Simulation summary

Task: estimate the DFT (r2SCAN) result for Nb2Ta2CaNa2O8 (#38) (carriers: electrons, per-atom: 0.05).
Answer: anisotropic Tc at a doping of 0.05 electrons per atom (r2SCAN) 11.8 K, electron-phonon coupling strength calculated with r2SCAN for 0.05 added electrons per atom 1.01 and ω_log (r2SCAN, electron doping of 0.05 e/atom) 14.2 meV

Q: What does DFT (r2SCAN) give for Be12BC5 (P-3m1)?
A: The atomic volume is 7 Å^3/atom.

Task: estimate the Boltzmann equation in r2SCAN result for Al4Gd4O11 (#6) (remark: without scattering by spins).
Answer: max/min LTC anisotropy at 300 K (DFT-r2SCAN + BTE) 1.23, lowest directional κL at 300 K (r2SCAN, phonon BTE) 6.58 W/(m K) and mean phonon thermal conductivity at 300 K calculated with the r2SCAN functional 7.22 W/(m K)

Q: What does DFT (r2SCAN) give for CuFeSc2 (#225)?
A: The net magnetization is 0.0 μB/atom.

Q: What does DFT (r2SCAN) give for ScAuSr2O4 (#74)?
A: The atomic volume is 17 Å^3/atom.

Task: estimate the hybrid DFT (HSE06) result for MgLa2SiO6 (#148).
Answer: net magnetization 0.0 μB/atom

Q: What does linear response in r2SCAN give for ordered K0.5Li0.5C6 (#191) (spin-orbit: if heavy)?
A: The λe-ph is 0.56.

Q: What does DFT (r2SCAN) give for ordered Cs0.75Li0.25SiAsTe (#160)?
A: The static relative permittivity is 6.

Task: estimate the optB86b-vdW result for Cu4Se3 (#166).
Answer: volumetric mass density 6.22 g/cm3, decomposition energy (negative if stable) 59 meV atom⁻¹ and D(EF) 0.70 per eV per atom

Q: What does AMSET without the carriers' screening of phonons (r2SCAN's bands fitted to HSE06's, with spin-orbit coupling) give for AuCu3O2 (#166) (temperature: 600, bands: hse06, carriers: holes, doping: 19)?
A: The S (AMSET, p = 10¹⁹ cm⁻³, T = 600 K) is 402 μV/K, the AMSET power factor S²σ at optimal hole doping at 600 K is 10.5 μW/(cm K²), the maximum p-type power factor along the best axis at 600 K from AMSET is 11.6 μW/(cm K²), the thermoelectric power factor (PF) anisotropy ratio, best/worst axis, with hole doping optimized for the best axis (AMSET, T = 600 K) is 1.1 and the maximum p-type thermoelectric figure of merit at 600 K (assumed κL) is 0.38.

Task: estimate the r2SCAN+U result for V4O9 (#15).
Answer: atomic volume 10 Å^3/atom
When V4O9 (Pnma) is measured, the volume is 11.76 Å³/atom (diffraction).

Task: estimate the DFT (r2SCAN) result for the (101) surface of WRu (P4/mmm).
Answer: WF 4.9 eV

Q: What does r2SCAN+rVV10 give for Bi12LaSr15Br4 (#229)?
A: The reflectance difference between polarizations at 555 nm is 0 points.

Task: estimate the DFT (r2SCAN) result for W3TaN (#129).
Answer: volumetric mass density 17.94 g/cm3, decomposition energy (negative if stable) 55 meV atom⁻¹, energy of cohesion 7.82 eV atom⁻¹ and D(EF) 0.20 per eV per atom

Q: What does DFT (r2SCAN) give for MoCoN2 (#194)?
A: The computed direct gap Eg^dir is 0.07 eV.

Q: What does r2SCAN+U give for CrYTeO6 (#163)?
A: The volumetric mass density is 5.48 g/cm3 and the decomposition energy (negative if stable) is -15 meV atom⁻¹.

Task: estimate the hybrid DFT (HSE06) result for Ag2MgGeS4 (I-42m).
Answer: computed direct gap Eg^dir 2.00 eV

Q: What does hybrid DFT (HSE06) give for AlScBe6Ag2O10 (#164)?
A: The computed direct gap Eg^dir is 3.79 eV.

Q: What does DFT (r2SCAN) give for Al3CuNi (#156)?
A: The volumetric mass density is 4.82 g/cm3, the decomposition energy (negative if stable) is -10 meV atom⁻¹, the energy of cohesion is 4.32 eV atom⁻¹ and the D(EF) is 0.19 per eV per atom.

Task: estimate the r2SCAN+D4, an upper bound result for Bi2Ge3Se6 (Cm).
Answer: potential well depth ΔE of the polar state 14.1 meV atom⁻¹ and barrier height ΔE for switching the polarization from +P to −P 14.1 meV atom⁻¹

Q: What does DFT (r2SCAN) give for V2Mg4O9 (#165)?
A: The atomic volume is 10 Å^3/atom.

Task: estimate the DFT (r2SCAN) result for ScSbO3 (#33).
Answer: net magnetization 0.0 μB/atom

Q: What does DFT (r2SCAN) give for BaSbO3 (I4/m)?
A: The volumetric mass density is 6.68 g/cm3, the decomposition energy (negative if stable) is 69 meV atom⁻¹ and the energy of cohesion is 4.82 eV atom⁻¹.

Task: estimate the DFT (r2SCAN) result for Ni2GeO4 (#227).
Answer: atomic volume 10 Å^3/atom